Computed values

Compound & Symmetry & experiment & Method & Volume [Å³/atom] \\
\hline
monoclinic CaFe$_4$La$_3$O$_{12}$ & #6 & - & r2SCAN & 11.8 \\
rhombohedral Mg$_2$Sm$_2$Zn$_{15}$ & #166 & - & r2SCAN & 16.3 \\
orthorhombic Mg$_3$NiRh$_2$ & #65 & - & r2SCAN & 14.4 \\
rhombohedral Cu$_3$Pd$_2$ & #166 & - & r2SCAN & 13.0 \\
triclinic As$_{23}$Cd$_{12}$Rh & #1 & - & r²SCAN+rVV10 & 24.5 \\
orthorhombic Mo$_2$O$_9$P$_2$ & #62 & - & r²SCAN+U & 13.7 \\
Hf4NiGe4 & C2/m & - & r2SCAN & 17.1 \\
cubic lithium hexafluoroantimonate & #225 & - & r²SCAN+rVV10 & 14.6 \\
orthorhombic thallium calcium bromide & #62 & - & r²SCAN+rVV10 & 32.6 \\
orthorhombic GaHgSbTe & #31 & - & r²SCAN+rVV10 & 31.2 \\
triclinic Hf$_7$O$_{32}$OsZr$_8$ & #1 & - & r2SCAN & 11.3 \\
triclinic CsLi$_7$O$_{14}$P$_4$ & #2 & volume 12.04 Å³/atom (293 K, diffraction) & r2SCAN & 12.0 \\
huntite-type lanthanum iron borate & - & volume 10.09 Å³/atom (diffraction) & r²SCAN+U & 10.3 \\
orthorhombic CuS$_2$Tm & #62 & volume 20.40 Å³/atom (diffraction) & r²SCAN+rVV10 & 19.7 \\
Mg3HgS4 & P-43m & - & r2SCAN & 23.4 \\
orthorhombic Ga$_2$Hf$_3$Sb & #57 & - & r2SCAN & 19.1 \\
rhombohedral In$_3$S$_2$Se$_2$ & #166 & - & r²SCAN+rVV10 & 23.7 \\
tetragonal Sb$_8$Te$_7$TiU$_8$ & #107 & - & r²SCAN+rVV10 & 28.9 \\
monoclinic MnS$_{32}$Ti$_{15}$ & #8 & - & r2SCAN & 19.6 \\
orthorhombic CaPbSr & #62 & volume 35.84 Å³/atom (diffraction) & optB86b-vdW & 34.9 \\
orthorhombic AlLa$_6$Si$_2$ & #71 & - & r2SCAN & 30.7 \\
hexagonal GST & #164 & - & r²SCAN+D4 & 30.7 \\
Ba8Zn7Tc(CO3)8F16 & P-6 & - & PBE0 & 12.8 \\
rhombohedral HfO$_3$Zn & #167 & - & PBE0 & 11.8 \\